Crystal  Space group  System  Functional  Remark  Result  experiment
orthorhombic BaCoGa4  Pmma, orthorhombic  neutral vacant gallium site (7-fold site), periodic cell with 24 atoms  HSE06 hybrid DFT  -  average DOS within approximately ±0.4 eV of the Fermi level 0.399 states/eV per atom  -
hexagonal LaCu4Ga6  P-6m2, hexagonal  silicon dopant on a gallium site (12-fold site), 1/18 substitution  PET-OMat-S (machine-learned potential)  -  ΔE_sub 0.45 eV  -
Mo3B2  P4/mbm  Pt substituting for Mo (12-fold site), 1 in 18  rMS-RPBEl  doubtful: it includes the strain energy of another functional's geometry  ΔE_sub -0.09 eV  -
rhombohedral RbScTe2  R-3m, rhombohedral  -  r2SCAN meta-GGA  -  calculated band-gap energy 1.19 eV  -
tetragonal TaIr4Al5  P4/mmm, tetragonal  (101) slab, 8.7 Å thick film  r2SCAN+SOC  -  work function 4.18 eV  -
Pd6AuZn2  -  (010) surface slab, ~11 Å thick ({001} of the parent tetragonal lattice), outermost Pd replaced by Cu  DFT (PBEsol)  -  work function 4.48 eV  -
tetragonal ordered AlP0.4Sb0.6  I-4m2, tetragonal  -  r2SCAN+rVV10+SOC  -  calculated band-gap energy 0.82 eV  -
ScRhPt2  P4/mmm  neutral Pt-on-Sc antisite, 32-atom cell  r2SCAN meta-GGA  -  average DOS within approximately ±0.4 eV of the Fermi level 0.807 states/eV per atom  -
tetragonal Mg2CdN2  I4/mmm, tetragonal  (110) slab, 4.4 Å thick film  DFT-LDA  -  electron affinity 3.79 eV  -
Fe2Pt5Ni5  C2/m  neutral Pt vacancy (next to 8 Ni and 4 Pt), 36-atom cell, from the pure elements  DFT (PBEsol)  -  defect formation energy 1.75 eV  -
Ba2YSnO6  Fm-3m  S substituting for O, 1 in 18  DFT-LDA  doubtful: it includes the strain energy of another functional's geometry  ΔE_sub 1.27 eV  -
orthorhombic CrPdAs  Pnma, orthorhombic  (010) slab, 7.5 Å thick film  r2SCAN+rVV10  -  net magnetization 1.12 μB per atom  -
RbK4CuSb2  R-3m  (10-10) surface, 8.5 Å film  HSE06 hybrid DFT  -  work function 2.51 eV  -
hexagonal Pt2Ni3Cu5  P-6m2, hexagonal  -  SevenNet-0 (machine-learned potential)  -  elastic modulus C44 37.33 GPa; Poisson's ratio (Voigt–Reuss–Hill average) 0.386  -
rhombohedral MgNi2Cu3  R-3m, rhombohedral  -  HSEsol  -  average DOS within approximately ±0.4 eV of the Fermi level 0.422 states/eV per atom  -
triclinic FeCo4Pd3B8  P1, triclinic  -  PET-OMat-S (machine-learned potential)  -  E_form -0.14 eV per atom  -
tetragonal Rh6CuNiAl4  I4/mmm, tetragonal  -  SevenNet-0 (machine-learned potential)  -  bulk modulus 198 GPa  -
tetragonal La2Pd3InSi4  P-4m2, tetragonal  neutral palladium on the lanthanum site, vs. pure elements, 30 atoms/cell  PET-OMat-S (machine-learned potential)  -  defect formation energy 3.59 eV  -
tetragonal Cu4As  I4/m, tetragonal  (101) slab, 9.3 Å thick film  BEEF-vdW  -  average DOS within approximately ±0.2 eV of the Fermi level 0.264 states/eV per atom  -
rhombohedral La4Ti3O12  R-3, rhombohedral  -  HSE06 hybrid DFT  -  calculated widest gap in the density of states around EF 4.572 eV; calculated highest occupied to lowest unoccupied eigenvalue gap 4.572 eV  band gap = 3.9 eV (powder, diffuse reflectance)
trigonal K2NaAg3C6N6  P-31m, trigonal  -  HSE06 hybrid DFT  -  length of lattice vector a 7.215 Å; c-axis lattice parameter 8.556 Å  a = 7.051, c = 8.577 Å (diffraction)
monoclinic indium niobate  C2/m, monoclinic  lead dopant on an indium site, 1/6 substitution  r2SCAN meta-GGA  -  length of lattice vector a 13.38 Å; unit cell dimension b 3.887 Å; c-axis lattice parameter 7.034 Å; average bond length at the dopant site (6 nearest neighbors) 2.327 Å; volume change per atom 1.838 %  -
L12 VPd3  -  iron dopant on a vanadium site, 1/8 substitution  PBEsol+DMFT  -  largest paramagnetic-state d-shell local moment at long times 2.873 Bohr magnetons; largest equal-time local magnetic moment of any d shell 2.958 Bohr magnetons  -
L12 trinickel aluminide  -  germanium dopant on a nickel site, 1/24 substitution  MS-PBEl  -  average DOS within approximately ±0.4 eV of the Fermi level 0.573 states/eV per atom; degree of spin polarisation around EF -31.81 %; cell spin magnetic moment 4.146 Bohr magnetons; largest single-site spin moment (m_max) 0.363 Bohr magnetons  -